Simulation summary

| Compound | Space group | System | Functional | Remark | Result | measured |
|---|---|---|---|---|---|---|
| ZnSbTe | No. 31 | - | HSE06 hybrid DFT | - | density of states within about 0.2 eV of the Fermi level 0.321 states/eV per atom | - |
| strontium iridium rhodium selenide (SrIrRhSe6) | No. 149 | - | DFT (PBEsol) | - | bulk modulus 75 GPa | - |
| RbBrF2 | No. 194 | +2% (0001) biaxial strain | HSE06+BSE | - | binding energy of the lowest direct exciton 3.763 eV; energy of the lowest bright exciton 3.208 eV | - |
| cesium rubidium palladium selenide (Cs3RbPd2Se4) | No. 5 | - | DD-PBE0 | - | calculated band gap 2.05 eV | - |
| Mn-Al compound MnAl2 | No. 191 | - | TM | not the ground state | magnetic moment 0.58 μB per atom | - |
| POF | No. 1 | - | r²SCAN+D3(BJ) | - | volume 15.6 Å³ per atom | - |
| Ta-Co-Pt-Zn compound TaCoPtZn | No. 119 | - | r2SCAN meta-GGA | - | volume 13.9 Å³ per atom | - |
| Zn2Ge2P3Sb | No. 5 | uniaxial strain ε = -1.2% along [010] | MS0 | - | calculated smallest direct gap 1.137 eV | - |
| Sn3PtS6Se2 | No. 156 | uniaxial strain ε = -2.4% along [11-20] | HSE06+D3(BJ) | - | calculated smallest direct gap 2.169 eV | - |
| potassium sodium sulfide (KNaS) | No. 62 | in the unit cell of KCuS | HSE06 hybrid DFT | - | lowest optical phonon at the zone centre (negative if imaginary) -119.2 cm⁻¹ | - |
| AgAlSe2 (silver aluminium selenide) | No. 166 | - | r2SCAN meta-GGA | - | volume 23.1 Å³ per atom | AgAlSe2 (I-42d): volume = 23.83 Å³/atom (diffraction) |
| Ge2BiAsSe5 | No. 8 | - | DFT (PBEsol) | - | lowest optical phonon at the zone centre (negative if imaginary) -92.82 cm⁻¹ | - |